Simulation summary

With PBE, we obtain for FeCoNi [Imm2] a net spin moment of 1.61 μB/atom. Measurements on Fe0.3333Co0.3333Ni0.3333 (alloy, Fm-3m) find a saturation moment per atom of 1.7 μB (5 K, SQUID magnetometry).
With r2SCAN+D4, we obtain for a two-dimensional crystal of tetradymite-type Sb$_2$SeTe$_2$ [R$\bar{3}$m, No. 166] (2 layers) a valence band maximum below the vacuum level of 4.80 eV.
Calculations on the (001) facet of AuSn$_2$ [I4/mmm, No. 139] (19.4 Å film) with rev-vdW-DF2 yield a surface energy σ of 0.36 J/m^2.
With HSEsol, we obtain for a two-dimensional crystal of 1T-SnSe$_2$ (1 layer) a computed E$_g$^dir of 1.751 eV. In experiments on bulk SnSe2 (CdI2 type, P-3m1), the smallest direct gap is 1.97 eV (single crystal, 77 K, allowed direct transitions, optical absorption edge).